{"compound": "calcium indium oxide Ca6In2O", "space_group": "Fm-3m", "system": "+1% biaxial strain in the (110) plane", "method": "HSE03", "density of states within about 0.2 eV of the Fermi level [states/eV per atom]": 0.928, "energy relative to the unstrained cell [meV/atom]": 1.312, "mean in-plane stress, positive in tension [GPa]": 0.745}
{"compound": "MoFe3", "space_group": "P63/mmc", "method": "PET-OMat-S (machine-learned potential)", "formation energy [eV per atom]": 0.05}
{"compound": "body-centered cubic aluminium", "system": "at 5 GPa", "measured": "Al (Fm-3m) at ambient pressure: volume 16.41 Å³/atom (diffraction)", "method": "PET-OMat-S (machine-learned potential)", "volume [Å³ per atom]": 16.0}
{"compound": "Ca4MgSe5", "space_group": "R-3m", "method": "r²SCAN-L", "remark": "doubtful: it includes the strain energy of another functional's geometry", "formation energy [eV per atom]": -2.03}